Computed values

Q: What does r²SCAN give for Ta2SiC (P63/mmc)?
A: The elongation of the equilibrium shape is 1.27, the flatness of the equilibrium shape is 1, the share of the equilibrium shape on its main form of face is 44 %, the mean surface energy of the equilibrium shape is 2.272 J/m², the formation energy of a 5 nm particle is -0.321 eV per atom and the sphericity of the equilibrium shape is 0.94.

Task: estimate the PBEsol result for the (010) surface of NiOsSb6 (C2/m) (no spin).
Answer: surface energy 0.88 J/m2

Q: What does DD-r2SCANH with spin-orbit coupling give for RbCu2VS4 (Ama2)?
A: The excess of the least direct gap over the band gap by DD-r2SCANH is 0.10 eV.

Q: What does r2SCAN+U give for the (10-11) face of trimanganese tellurate (R-3)?
A: The surface energy is 0.93 J/m2.

Task: estimate the r2SCANh result for Ca16Sn15SiO48 (P-1).
Answer: magnetic moment 0.00 μB/atom

Task: estimate the r²SCAN result for the (01-12) face of Li8Pb3 (R-3m).
Answer: surface energy 0.57 J/m2

Q: What does HSE06 give for YCuTe2 (P2/m)?
A: The calculated least direct gap is 1.29 eV, the calculated band gap with spin-orbit coupling is 0.61 eV, the density is 5.98 g/cm³ and the energy above competing phases is 14 meV/atom.
As measured, YCuTe2 (low-temperature trigonal, P-3m1) has a band gap of 0.6 eV (ceramic).

Q: What does PBEsol give for the (111) face of L12 MgPt3?
A: The work function is 4.91 eV.